Computed values

DFT-LDA run on MnSn2 (space group I4/mcm), (101) surface, 10.3 Å film (remark: doubtful: it includes the strain energy of another functional's geometry) finished: surface energy = 1.11 J/m²
GGA-PBE run on theta-Fe3C(100), thickness t = 5.0 Å finished: mean distance to the nearest neighbour = 1.949 Å, distance between the film's outermost nuclei = 4.282 Å, shortest distance between two atoms = 1.909 Å
GGA-PBEsol run on CoCuSbAs (space group P3m1), (11-20) surface, 7.6 Å film finished: density of states within about 0.2 eV of the Fermi level = 0.535 states/eV per atom
GGA-PBE run on trigonal MgZnO2 (space group P3m1, #156), ε_biaxial = -1.5%, strain plane (0001) finished: calculated widest gap near the Fermi level = 1.834 eV, calculated gap between filled and empty levels = 1.834 eV [experiment: MgZnO2 (alloy, P63mc): band gap = 4.5 eV (film)]
r²SCAN+D3(BJ)-ATM run on Sc2AlInN4 (space group Cm), (010) surface, 7.8 Å film (remark: doubtful: it includes the strain energy of another functional's geometry) finished: surface energy = 2.71 J/m²
PET-MAD-S 1.6 (machine-learned potential) run on monoclinic Pb2Si3Ge5 (space group C2, #5) finished: formation energy = 0.14 eV per atom
GGA-PBEsol run on monoclinic Ga2AlSb3 (space group Cm, #8) finished: mean distance from Sb to its 4 nearest neighbours = 2.655 Å
PET-OMat-S (machine-learned potential) run on HfPtSi (space group F-43m), neutral Si vacancy, 24-atom cell, from the pure elements finished: formation energy = 3.31 eV
DFT-LDA run on tetragonal BiSi2TaO8 (space group I-4m2, #119) finished: calculated band gap = 1.63 eV
r²SCAN run on spinel MgAl2S4, neutral Mg vacancy defect, 28-atom supercell, referenced to the pure elements finished: formation energy = 5.62 eV
DFT-LDA run on orthorhombic TaNbP2(010) (space group Imm2, #44), thickness t = 10.0 Å (remark: doubtful: it includes the strain energy of another functional's geometry) finished: surface energy = 3.18 J/m²
DFT-LDA run on cubic LiPtAl2 (space group Fm-3m, #225), neutral Al on the Pt site, 32-atom supercell, referenced to the pure elements (remark: doubtful: it includes the strain energy of another functional's geometry) finished: formation energy = 3.26 eV
r²SCAN run on Ti4W2NbMoSi8 (space group Amm2) finished: density = 6.821 g/cm³, mean distance to the nearest neighbour = 2.583 Å, lattice constant a = 7.903 Å, lattice constant b = 6.329 Å, lattice constant c = 9.468 Å, mean distance from Mo to its 12 nearest neighbours = 2.780 Å
r²SCAN run on beta-Si3N4(0001), thickness t = 7.3 Å (remark: doubtful: it includes the strain energy of another functional's geometry) finished: surface energy = 3.04 J/m² [experiment: Si3N4 (phase not stated): mean surface energy = 1.8 J/m² (powder, clean, not oxidised)]
BLYP run on cubic Nb3Ir (space group Pm-3n, #223), neutral Ir vacancy defect, Nb-rich limit, 32-atom supercell (remark: doubtful: it includes the strain energy of another functional's geometry) finished: formation energy = 2.69 eV
GGA-PBEsol run on monoclinic Ga3AlP3As(010) (space group Cm, #8), thickness t = 9.8 Å finished: ionization potential = 5.29 eV
revPBE run on trigonal Cd2SeTe (space group P3m1, #156) finished: calculated band gap = 0.26 eV
GGA-PBEsol run on hcp Fe(0001), thickness t = 5.8 Å (remark: doubtful) finished: work function = 5.26 eV [experiment: Fe (Im-3m): work function = 4.7 eV (approximate value, photoelectric)]
r²SCAN run on HfTe2 (space group Fd-3m) finished: lattice constant a = 11.54 Å, density = 7.493 g/cm³, mean distance to the nearest neighbour = 2.897 Å, shortest distance between two atoms = 2.897 Å
GGA-PBE run on beta-Ga2O3 (space group C2/m), (100) surface, 17.9 Å film (remark: doubtful: it includes the strain energy of another functional's geometry) finished: surface energy = 0.43 J/m²
MACE-MPA-0 (machine-learned potential) run on rhombohedral SrCaBr3Cl (space group R3m, #160) (remark: doubtful: the cell and its end members may not have kept one structure) finished: energy of mixing from SrCaCl4 and SrCaBr4 in the R-3m structure = 8.600 meV/atom
r²SCAN+rVV10 run on wurtzite MgTe(11-20), thickness t = 11.4 Å finished: electron affinity = 2.89 eV
GGA-PBEsol run on orthorhombic ZrTi3O8 (space group Cmmm, #65), neutral Ti vacancy defect (site 2 of 2), 24-atom supercell, referenced to the pure elements finished: formation energy = 15.44 eV
GGA-PBEsol run on orthorhombic Ba3AlAs3 (space group Cmce, #64) finished: formation energy = -1.06 eV per atom